According to HSE06 hybrid DFT, trigonal MgZn5SeTe5 (P3m1) has a computed E_gap of 2.3 eV.

According to HSE06 hybrid DFT, Mg4Hg3Se3Te4 (R3m) (on the lattice of Cd4Hg3Se3Te4) has a computed E_gap of 0.8 eV.

According to HSEsol, hexagonal TiPdSi (P-62m) (remark: without LO-TO splitting) has an ω_max(Γ) of 386 cm-1.

At the r2SCAN meta-GGA level, cubic TaNi7 (Fm-3m) shows a density of states within about 0.2 eV of the Fermi energy of 0.858 states/eV per atom.

At the LDA (VWN) level, monoclinic PdPt4 (C2/m) (at 4 GPa) shows a density of states within about 0.2 eV of the Fermi energy of 1.848 states/eV per atom.

According to DFT (PBEsol), LiSmS2 (Fd-3m) has a crystal density of 4.448 g/cm3, a mean NN distance of 2.740 angstrom and a unit-cell parameter a of 10.98 angstrom.

At the HSE06+D3(BJ) level, NiS2 (P63mc) (-3.6% uniaxial strain along [11-20]) shows a density of states within about 0.2 eV of the Fermi energy of 0.175 states/eV per atom.

According to DFT (PBEsol), monoclinic PbHgTe2 (C2/m) (R-3m order) has a volume per atom of 30 Å³ per atom.

At the r2SCAN meta-GGA level, rhombohedral Y3As2 (R-3m) shows an elastic tensor component C33 of 113.9 GPa, an elastic tensor component C44 of 15.97 GPa, a Voigt-Reuss-Hill Poisson ratio ν_VRH of 0.321, a longitudinal sound velocity v_l (polycrystalline) of 4.327 km s⁻¹, a speed of sound (shear waves, polycrystal) of 2.224 km s⁻¹ and a Θ_D (elastic) of 244.1 K.

At the HSE06 hybrid DFT level, TiFe6Ge4Si2 (P6/mmm) (+3% uniaxial strain along [1-100], other dimensions held) (remark: doubtful: the run may have ended in a false, metastable or unconverged electronic or spin state) shows a density of states within about 0.4 eV of the Fermi energy of 0.313 states/eV per atom and a largest on-site spin moment of 2.748 μB.

According to SG4, Ta3Mo5 (P4/mmm) has a volume per atom of 16 Å³ per atom.

According to DFT (PBEsol), orthorhombic NiRu3Co2 (Amm2) (+1.5% biaxial strain in the (100) plane) has a computed E_gap of 0.0 eV.

At the HSE06 hybrid DFT level, Hf2Nb2CN (P3m1) (on the lattice of Ti2Nb2CN) shows a computed E_gap of 0.0 eV.

According to DFT (PBEsol), Y3MnAl3SiGe (P-6) (spins ferromagnetic) has an enthalpy of formation of -0.7 eV/atom.

At the r2SCAN meta-GGA level, tetragonal Ca2AuGaSe4 (I-42m) shows an enthalpy of formation of -1.2 eV/atom.

At the r2SCAN meta-GGA level, Sb2InSn (P4/mmm) (-3% biaxial strain in the (001) plane) (remark: doubtful: the k-mesh, or the interpolation on it, may be too coarse) shows a density of states within about 0.2 eV of the Fermi energy of 0.441 states/eV per atom and a mean carrier speed at the Fermi energy of 9.878 10⁵ m/s.

According to MS1, monoclinic YScTl2Te4 (P2/m) (remark: doubtful) has an average electron effective mass of 0.68 m0.

At the HSE06+D3(BJ) level, C10H10Br2CdN6O2 (P-1) shows a computed E_gap of 3.3 eV.

At the MEAM (force field) level, trigonal Co7Ni2 (P-31m) shows a volume per atom of 11 Å³ per atom.

According to HSE06 hybrid DFT, hexagonal close-packed ruthenium (-0.8% biaxial strain in the (0001) plane) has a density of states within about 0.2 eV of the Fermi energy of 0.571 states/eV per atom, a mean carrier speed at the Fermi energy of 9.443 10⁵ m/s, a strain energy E_s of 5.078 meV atom⁻¹ and a mean in-plane stress σ_∥ (positive = tensile) of -6.870 GPa.

At the DFT (PBEsol) level, tetragonal Gd4MnFe3Si4 (I-42m) shows a density of states within about 0.4 eV of the Fermi energy of 0.988 states/eV per atom, a spin polarisation near the Fermi level of -14.56 % and a largest on-site spin moment of 6.864 μB.

At the DFT (PBEsol) level, cubic TaRuFeIn (F-43m) shows an enthalpy of formation of -0.2 eV/atom.

According to r2SCAN meta-GGA, trigonal CdHgZnS3 (P3m1) has a VRH shear modulus G of 19.34 GPa, a Hill-averaged Young's modulus of 52.65 GPa, an elastic tensor component C11 of 89.94 GPa, an elastic tensor component C12 of 45.99 GPa and an elastic tensor component C13 of 46.75 GPa.

Measurements on CrN (Fm-3m) find a volume of 8.92 Å³/atom (diffraction). At the DFT (PBEsol) level, hexagonal CrN (chromium nitride) (P63/mmc) shows a volume per atom of 8 Å³ per atom.

At the PET-OMat-S (machine-learned potential) level, Mg3Cu3P4 (P-43m) shows a bulk elastic modulus of 75 GPa.

According to HSE06 hybrid DFT, cubic CaSnF6 (Fm-3m) (remark: doubtful: it includes the strain energy of another functional's geometry) has an enthalpy of formation of -3.2 eV/atom.

According to r2SCAN meta-GGA, orthorhombic Ta6MoW4Ni (Imm2) has a volume per atom of 16 Å³ per atom.

According to HSE06 hybrid DFT, tetragonal Cu2YMnSe4 (I-42m) has a total magnetic moment per atom of 0.5 μ_B/atom.

At the rVV10 level, monoclinic C5H8S3 (C2/c) shows a computed E_gap of 2.1 eV.

At the r2SCAN meta-GGA level, tetragonal Nb2MoRu4Ag (P4/mmm) (-3% biaxial strain in the (001) plane) shows a unit-cell parameter a of 4.241 angstrom, a crystal density of 10.81 g/cm3, a mean NN distance of 2.688 angstrom, a minimum first-shell distance around Mo of 2.660 angstrom, a d_max from Mo to its first coordination shell of 2.660 angstrom and a strain along the (001) plane normal of 5.667 %.

At the DFT (PBEsol) level, triclinic HfTi2Si3 (P-1) shows an enthalpy of formation of -0.8 eV/atom.

According to MS2, rhombohedral Cs2Rb2KCuSb2 (R-3m) (remark: doubtful: it includes the strain energy of another functional's geometry) has an enthalpy of formation of -0.3 eV/atom.